We ran HSE06+D3 on AgIn₂AsSe₂ (I-4m2, No. 119) and found that its calculated E_gap is 0.64 eV.

We ran r²SCAN+U on LaWBO₆ (P2₁, No. 4) and found that its calculated E_gap is 4.48 eV.

When KIn₅Se₈ (C2/m, No. 12) is calculated with HSE06 hybrid DFT, the calculated E_gap is 1.44 eV.

When BaV2O6 (C222) is calculated with HSE06 hybrid DFT, the calculated E_gap is 4.51 eV.

We ran HSE06 hybrid DFT on beta-MgCl₂ and found that its calculated E_gap is 6.95 eV. Experiment gives MgCl2 (R-3m) a band gap of 7.5 eV (estimated from Cl K X-ray emission and absorption spectra).

We ran r²SCANh on Li3AuNb8O22 (P1) and found that its calculated E_gap is 2.72 eV.

We ran HSE06 hybrid DFT on ZnGa₂GeN₄ (I-42m, No. 121) and found that its calculated E_gap is 3.00 eV. Experiment gives ZnGa2GeN4 (alloy, P63mc) a band gap of 3.02 eV.

When BiInTe (P2₁/m, No. 11) is calculated with HSE06 hybrid DFT, the calculated E_gap is 0.88 eV.

We ran QSGW on SrIn2As2 (P63/mmc) and found that its calculated E_gap is 0.44 eV.

When double perovskite Ba₂ZnUO₆ is calculated with HSE06 hybrid DFT, the calculated E_gap is 3.73 eV.

When BiZrO₄ (P-1, No. 2) is calculated with DD-r²SCANH with spin-orbit coupling, the calculated E_gap is 2.97 eV.

When Li₃Cu₄Si₂ (P-3m1, No. 164) is calculated with r2SCAN meta-GGA, the calculated E_gap is 0.00 eV.